S4 Sr1 W1 in I4_1/a
functional: DFT-r2SCAN
harmonic mean of the directional hole effective masses: 1.472 m0

Al1 Cd1 Mg1 Pt2 in I-4m2
functional: DFT-HSE06
compression modulus: 108 GPa

AgSe2O5 in C2/c
functional: r²SCAN+D3(BJ)
avg. distance from Ag to its 4 NNs: 2.135 Å

ordered Ga0.2Al0.8N in I-4, at 10 GPa
functional: DFT-r2SCAN
remark: without LO-TO splitting
ω_max(Γ): 785 cm^-1

Mo1 O3 in P6_3
functional: optB88-vdW
computed smallest direct gap: 2.680 eV
measured: Mo1 O3 (orthorhombic alpha-Mo1 O3, Pnma): smallest direct gap = 3.2 eV (nanostructure, diffuse reflectance spectroscopy)

Cd2 Ge1 Si1 Sr2 in P4mm
functional: rSCAN
density of states N(E) averaged over approximately E_F ± 0.2 eV: 0.191 states/eV per atom

Ca1 Cl4 Na2 in Cmmm
functional: WC
mean atomic volume: 26.2 Å³/atom

Bi3 Ga1 Zr2 in P-4m2
functional: r²SCAN+rVV10
density of states N(E) averaged over approximately E_F ± 0.2 eV: 0.398 states/eV per atom

Al2 Cu1 Ga1 La1 in I4mm, +1.5% biaxial strain in the (001) plane
functional: DFT-r2SCAN
lowest q = 0 optical phonon frequency ν_opt (minus sign if imaginary): 104.7 cm^-1

Hf1 Y1 Zr1 in P3m1
functional: SevenNet-l3i5 (machine-learned potential)
remark: without LO-TO splitting
ω_max(Γ): 140 cm^-1

Cd1 Hg1 S4 Zn2 in P-42m
functional: Stillinger-Weber (force field)
elastic stiffness coefficient c44: 25.96 GPa
ν (Hill average): 0.337
longitudinal wave speed c_L in a polycrystal: 4.590 km/s
polycrystalline transverse sound velocity: 2.274 km/s
Debye temperature from elastic constants: 270.2 K

MgTa2O5 in Cmcm
functional: DFT-r2SCAN
mass per unit volume: 6.888 g/cm^3
average nearest-neighbour interatomic distance: 1.907 Å
lattice parameter along the a axis: 3.902 Å
b-axis lattice constant: 10.16 Å
lattice parameter c: 11.33 Å
average Ta-site bond length (first coordination sphere): 1.769 Å

tetragonal ZrO2, -1% biaxial strain in the (100) plane
functional: GW (G0W0@PBEsol)
computed smallest direct gap: 5.742 eV
measured: ZrO2 (tetragonal, P42/nmc): smallest direct gap = 5.87 eV (film, nanostructure, 5 nm layers in Al2O3 nanolaminate, Al2O3 absorption subtracted, optical transmission and reflection)

C2 Ca2 La1 in R-3m
functional: r²SCAN+rVV10
mean atomic volume: 24.4 Å³/atom

Al4 As1 S3 in I4/mmm
functional: DFT-PBEsol
compression modulus: 85 GPa

Ag2 Al2 S1 Se2 Te1 in C2
functional: DFT-HSE06
computed smallest direct gap: 2.322 eV

Ca1 O8 V2 Zr1 in I-4m2
functional: r²SCAN+D3(BJ)
formation enthalpy: -3.08 eV per atom

As2 Se4 Sn1 in R-3m
functional: HSE12
computed energy band gap: 0.70 eV

Cd3 Mg1 S3 Se1 in P3m1, -2.4% biaxial strain in the (0001) plane
functional: AM05
strain-induced change in total energy: 8.700 meV/atom
average of the two in-plane principal stresses (tension taken as positive): -2.273 GPa

Se2 Te1 in C2, -1.5% biaxial strain in the (010) plane
functional: r²SCAN+D3(BJ)
strain-induced change in total energy: 2.391 meV/atom
average of the two in-plane principal stresses (tension taken as positive): -0.882 GPa

ordered Hg0.6Zn0.4Te in Imm2
functional: AM05
remark: doubtful: it includes the strain energy of another functional's geometry
formation enthalpy: -0.27 eV per atom

Ge1 Hg1 Mg2 in Fm-3m
functional: PET-MAD-S 1.6 (machine-learned potential)
Voigt–Reuss–Hill shear modulus: 10.35 GPa
VRH Young's modulus: 29.35 GPa
elastic stiffness coefficient c11: 71.41 GPa
elastic stiffness coefficient c12: 53.78 GPa
elastic stiffness coefficient c44: 11.52 GPa
ν (Hill average): 0.418

As2 Cu1 Mg1 Y1 in Cm
functional: DFT-PBEsol
computed energy band gap: 0.20 eV

As4 Ta1 Y4 Zr3 in C2/m
functional: PET-OMat-S (machine-learned potential)
formation enthalpy: -0.96 eV per atom